First-principles data

Within DFT (PBEsol), trigonal Al3InP2As2 in P3m1, #156 (on the lattice of GaAl3P2As2) (remark: without LO-TO splitting) is found to have a highest Γ-point phonon frequency of 450 cm⁻¹.

TiWO5 in Amm2 was studied in PET-OMat-S (machine-learned potential) (remark: without LO-TO splitting), where its highest Γ-point phonon frequency equals 807 cm⁻¹.

Within DFT (PBEsol), orthorhombic Al2GaAsSb2 in Imm2, #44 (at 6 GPa) (remark: without LO-TO splitting) is found to have a highest Γ-point phonon frequency of 389 cm⁻¹.

rock-salt HfN in Fm-3m was studied in DFT (PBE) (remark: without LO-TO splitting), where its highest Γ-point phonon frequency equals 473 cm⁻¹.

Within WC, hexagonal LuMg2 in P63/mmc, #194 (remark: without LO-TO splitting) is found to have a highest Γ-point phonon frequency of 233 cm⁻¹.

orthorhombic VSi2 in Fddd, #70 was studied in DFT (PBE) (remark: without LO-TO splitting), where its highest Γ-point phonon frequency equals 465 cm⁻¹.

Within SevenNet-0 (machine-learned potential), hexagonal Co2FeMoP2 in P-62m, #189 (remark: without LO-TO splitting) is found to have a highest Γ-point phonon frequency of 406 cm⁻¹.

Within CHGNet 0.3.0+D3(BJ) (machine-learned potential), rhombohedral BiSbTe3 in R3m, #160 (-0.75% biaxial strain in the (0001) plane) (remark: without LO-TO splitting) is found to have a highest Γ-point phonon frequency of 136 cm⁻¹. In experiments on unstrained BiSbTe3 (alloy, R-3m), the highest zone-centre phonon is 155.5 cm⁻¹ (Raman).

hcp Zn in P63/mmc, #194 (+0.75% biaxial strain in the (11-20) plane) was studied in SevenNet-l3i5 (machine-learned potential) (remark: without LO-TO splitting), where its highest Γ-point phonon frequency equals 127 cm⁻¹. Measurements on unstrained Zn (hcp, P63/mmc) find a highest zone-centre phonon of 4.57 THz (80 K, Γ3+ mode).

Within Stillinger-Weber (force field), rhombohedral CdHgSeTe in R3m, #160 (remark: without LO-TO splitting) is found to have a highest Γ-point phonon frequency of 240 cm⁻¹.

Within WC, rhombohedral CuSbOSe in R3m, #160 (remark: without LO-TO splitting) is found to have a highest Γ-point phonon frequency of 287 cm⁻¹.

fluorite-type Al2Pt in Fm-3m, #225 was studied in DFT (PBE) (remark: without LO-TO splitting), where its highest Γ-point phonon frequency equals 286 cm⁻¹.

rocksalt RbCl in Fm-3m, #225 was studied in DFT-LDA (remark: without LO-TO splitting), where its highest Γ-point phonon frequency equals 138 cm⁻¹. Experimentally, RbCl (Fm-3m) has a highest zone-centre phonon of 118 cm⁻¹ (film, far-infrared transmission).

damiaoite (In2Pt) (at 1 GPa) was studied in DFT (PBEsol) (remark: without LO-TO splitting), where its highest Γ-point phonon frequency equals 143 cm⁻¹.

Within DFT (PBEsol), monoclinic AlScN2 in C2/m, #12 (+0.8% biaxial strain in the (010) plane) (remark: without LO-TO splitting) is found to have a highest Γ-point phonon frequency of 700 cm⁻¹.

rhombohedral ZnGeN2 in R3m, #160 was studied in PET-MAD-S 1.6+D3(BJ) (machine-learned potential) (remark: without LO-TO splitting), where its highest Γ-point phonon frequency equals 809 cm⁻¹. Experimentally, ZnGeN2 (Pna21) has a highest zone-centre phonon of 785.9 cm⁻¹ (single crystal, polarized micro-Raman).